First-principles data

When ZnLi₃ (Fm3̄m) is calculated with PBEsol, the density of states within about 0.2 eV of the Fermi energy is 0.455 states/eV per atom, the average electron speed at the Fermi level is 7.432 10⁵ m/s, the isotropically averaged Drude plasma energy is 6.780 eV and the ρ_0λ averaged over transport directions is 8.798 10⁻¹⁶ Ω m².
We ran vdW-DF2 on Pt₈Ta (I4/mmm) (uniaxially strained by -0.8% along [100]) and found that its cell volume per atom is 17.3 A^3/atom.
We ran r²SCAN on WPtAu (I4mm) and found that its E_form is 0.01 eV/atom.
When NaYOsH6 (F-43m) is calculated with HLE16, the average electronic part of the relative permittivity is 4.927, the static refractive index n(0) averaged over directions is 2.220 and the birefringence n_∥ − n_⊥ relative to the optic axis is 0.000.
We ran r2SCAN+D3(BJ) on nitrogen (N) (C222₁) (at 3 GPa) and found that its theoretical lowest direct bandgap is 7.641 eV. When N2 (Pa-3) is measured, the optical gap is 8.5 eV (film, 6 K, VUV absorption).
When zinc-blende aluminum nitride (uniaxially strained by -0.5% along [111]) is calculated with MACE-MPA-0 (machine-learned potential), the strain energy per atom is 0.326 meV per atom and the uniaxial stress (tension positive) is -1.972 GPa.
When YHCl2 (P63/mmc) (on the lattice of LaHCl2) is calculated with rVV10, the average nearest-neighbor distance is 2.620 angstrom and the ⟨d_NN⟩ (Y site, 3-fold coordination) is 2.349 angstrom.
When W2MnSe4Te2 (P3m1) is calculated with optB88-vdW (remark: not the ground state), the magnetic moment is 0.17 μB/atom.